First-principles data

Calculations on Fe9Al2Zn (P-3m1) with r²SCAN+rVV10 yield a formation energy of -0.11 eV/atom.

With SOGGA11, we obtain for KLi2VO4 (I-42m) (remark: doubtful: it relaxed to a cell whose proportions differ from the given one's by over 8%) a formation energy of -1.95 eV/atom.

Calculations on Nb2Ag (P4/nmm) with DFT-HSE06 yield a computed band gap of 0.00 eV.

Calculations on Nb2S5 (C2/m) with MACE-MPA-0 (machine-learned potential) (remark: doubtful: it relaxed to a cell whose proportions differ from the given one's by over 8%) yield a shear modulus (Hill average) of 10.06 GPa, a Young's modulus (Hill average) of 26.76 GPa, a Poisson's ratio (Hill average) of 0.330, a longitudinal speed of sound in a polycrystal of 3.834 km/s, a transverse speed of sound in a polycrystal of 1.932 km/s and an elastic Debye temperature of 206.5 K.

Calculations on ZrSn3S5Se3 (R3m) with DFT-PBEsol yield a lowest optical phonon at the zone centre (negative if imaginary) of -29.21 cm⁻¹.

With DFT (LDA), we obtain for Sc2InAlC (P4/mmm) a density of states within about 0.2 eV of the Fermi level of 0.181 states/eV per atom.

Calculations on Ag6AsPS8 (Pm) (-0.8% uniaxial strain along [100]) with DFT-r2SCAN (remark: without LO-TO splitting) yield a highest zone-center phonon frequency of 515 cm-1.

With DFT-HSE06, we obtain for CsAuF6 (R-3m) (+1% biaxial strain in the (0001) plane) a lattice constant a of 8.265 Å, a lattice constant c of 8.156 Å, a density of 4.583 g/cm³, a mean distance to the nearest neighbour of 2.065 Å, a shortest distance from Au to its first shell of neighbours of 1.896 Å and a longest distance from Au to its first shell of neighbours of 1.896 Å.

Calculations on ordered Hg0.5Zn0.5S (P3m1) with DFT (LDA) yield a bulk modulus of 73 GPa.

With HISS+SOC, we obtain for AsTe2 (C2/m) (on the lattice of SbTe2) a computed smallest direct gap of 0.485 eV.

Calculations on SnPtS2Se2 (Imm2) with DFT-PBEsol (remark: without LO-TO splitting) yield a highest zone-center phonon frequency of 318 cm-1.

With DFT-PBEsol, we obtain for ordered La2S2Te0.5Se0.5 (C2/m) a transverse speed of sound in a polycrystal of 1.782 km/s and an elastic Debye temperature of 185.5 K.

Calculations on Ba2AlTaO6 (Fm-3m) with DSH yield a computed band gap of 6.41 eV.

Calculations on InGa3Al2As6 (P3m1) with DFT-PBEsol yield a formation energy of -0.31 eV/atom.

With DFT-PBEsol, we obtain for BaCuZnIn (R3m) (remark: without LO-TO splitting) a highest zone-center phonon frequency of 179 cm-1.

With DFT (LDA), we obtain for CsKBiF6 (P3m1) (remark: doubtful: it relaxed to a cell whose proportions differ from the given one's by over 8%) a volume of 16.5 Å³/atom.

With DFT-PBEsol, we obtain for ZrTaAlC (P6_3mc) an elastic constant C33 of 276.6 GPa, an elastic constant C44 of 130.5 GPa, a Poisson's ratio (Hill average) of 0.216, a longitudinal speed of sound in a polycrystal of 6.221 km/s, a transverse speed of sound in a polycrystal of 3.744 km/s and an elastic Debye temperature of 495.8 K.

With PET-OMat-S (machine-learned potential), we obtain for CdMg2S2Se (Imm2) a lowest optical phonon at the zone centre (negative if imaginary) of 64.64 cm⁻¹.

Calculations on ScSF (Pnma) with DD-r²SCANH yield a computed smallest direct gap of 3.755 eV.

Calculations on Mo (Im-3m) (+0.8% biaxial strain in the (110) plane) with MEAM (force field) yield a volume of 15.7 Å³/atom. Experiment gives unstrained Mo (Im-3m) a volume of 15.59 Å³/atom (diffraction).

Calculations on Al3NP2 (P3m1) with DFT-PBEsol yield a formation energy of -0.59 eV/atom.

With DFT-r2SCAN, we obtain for LiCa2AgF6 (R3) a volume of 14.1 Å³/atom.

With DFT-PBEsol, we obtain for Nb4N2SnS (P-6m2) a bulk modulus of 185 GPa.

Calculations on BaSrZn2Si2 (P-3m1) with DFT-PBEsol yield a density of states within about 0.2 eV of the Fermi level of 0.289 states/eV per atom, a shear modulus (Hill average) of 36.98 GPa, a Young's modulus (Hill average) of 89.87 GPa, an elastic constant C11 of 116.6 GPa, an elastic constant C12 of 24.75 GPa and an elastic constant C13 of 31.36 GPa.

With r²SCAN+rVV10, we obtain for TaTiMoS6 (P3m1) a density of states within about 0.2 eV of the Fermi level of 0.374 states/eV per atom.

Calculations on HfNbSi2CGe3 (Cm) with DFT-r2SCAN yield a density of states within about 0.2 eV of the Fermi level of 0.320 states/eV per atom.

Calculations on KNaLiVTe4 (I-4) with MVS yield a mean electron effective mass of 0.92 m_e.

With MS0, we obtain for Al2B (P-3m1) a volume of 12.8 Å³/atom.

With DFT-PBEsol, we obtain for ordered Ba0.5Sr0.5AgSb0.5As0.5 (C2/m) (remark: doubtful: it relaxed to a cell whose proportions differ from the given one's by over 8%) a computed band gap of 0.00 eV.

Calculations on K2AgRhH6 (P-3m1) (on the lattice of Rb2AgRhH6) with GW (G0W0@HSE06) yield a computed band gap of 4.53 eV.

With rev-vdW-DF2, we obtain for In3BN4 (P-43m) a formation energy of -0.05 eV/atom.

Calculations on Cu2CdGeSe3Te (Cm) (+0.5% uniaxial strain along [010]) with vdW-DF3-opt2 yield an energy relative to the unstrained cell of 0.074 meV/atom and a uniaxial stress, positive in tension of 0.284 GPa.